1. Ba₂PbTi₃O₉ in P3̄m1: MACE-MPA-0+D3(BJ) (machine-learned potential) formation energy per atom -3.05 eV atom⁻¹
2. Li3BiO4 in Pmn21: TPSS (remark: doubtful: it includes the strain energy of another functional's geometry) formation energy per atom -1.54 eV atom⁻¹
3. In2Sc3N5 in R-3m: PET-OMAD-S (machine-learned potential) formation energy per atom -1.18 eV atom⁻¹
4. GePbCSn in P3m1: DFT (LDA) (remark: doubtful: it includes the strain energy of another functional's geometry) formation energy per atom 0.78 eV atom⁻¹
5. Pb2SSe in R-3m: DFT-PBE formation energy per atom -0.55 eV atom⁻¹
6. Ge₇Si in P3m1: SCAN (remark: doubtful: it includes the strain energy of another functional's geometry) formation energy per atom 0.02 eV atom⁻¹
7. trirutile-type MgTa₂O₆: DFT (LDA) (remark: doubtful: it includes the strain energy of another functional's geometry) formation energy per atom -3.32 eV atom⁻¹
8. Lu₂Bi₂AsCl in P3m1: vdW-DF-cx (remark: doubtful: it includes the strain energy of another functional's geometry) formation energy per atom -0.69 eV atom⁻¹
9. CdAl2SnSb4 in Cm: PET-OMAD-S (machine-learned potential) formation energy per atom -0.04 eV atom⁻¹
10. LiCuO in Cmme: DFT-PBEsol formation energy per atom -1.08 eV atom⁻¹ [expt.: LiCuO (I4/mmm): formation enthalpy -391.1 kJ/mol (powder, 298 K, HCl solution calorimetry at room temperature)]
11. NbSi₂C₃ in P3m1: PET-MAD-S 1.6 (machine-learned potential) formation energy per atom -0.11 eV atom⁻¹
12. Ni₂Ag₃Cu₁₁ in P3m1: PET-OMat-S (machine-learned potential) formation energy per atom 0.11 eV atom⁻¹
13. InGa₂AlSb₄ in Pmm2: DFT-PBEsol formation energy per atom -0.10 eV atom⁻¹
14. C14 TiMn₂: DFT-PBE formation energy per atom -0.30 eV atom⁻¹ [expt.: formation enthalpy -86.75 kJ/mol (298 K, drop calorimetry)]
15. Y₂ScInN₄ in R3m: DFT-PBE (remark: doubtful: it includes the strain energy of another functional's geometry) formation energy per atom -1.22 eV atom⁻¹
16. YSc₃GaN₅ in Cm: DFT-PBEsol formation energy per atom -1.59 eV atom⁻¹
17. Ag₅NS₄Cl₂ in Amm2: DFT-PBEsol formation energy per atom 0.02 eV atom⁻¹
18. Sc₄YN₅ in R3̄m: DFT (LDA) (remark: doubtful: it includes the strain energy of another functional's geometry) formation energy per atom -2.31 eV atom⁻¹
19. MnVGaSn₂ in Cmce: DFT-PBE formation energy per atom -0.05 eV atom⁻¹
20. Sr3VO4 in Pm-3m: revPBE formation energy per atom -2.13 eV atom⁻¹
21. Co₃PdNi₂ in P3m1: DFT-PBEsol formation energy per atom 0.07 eV atom⁻¹
22. Sr₂HfZrO₆ in P4/mbm: r2SCAN+rVV10 (remark: doubtful: it includes the strain energy of another functional's geometry) formation energy per atom -3.68 eV atom⁻¹
23. YSc₂N₃ in P3̄m1: DFT-PBEsol (remark: doubtful: it includes the strain energy of another functional's geometry) formation energy per atom -2.21 eV atom⁻¹
24. CrNiP₈ in P3̄1c: DFT-PBE formation energy per atom -0.24 eV atom⁻¹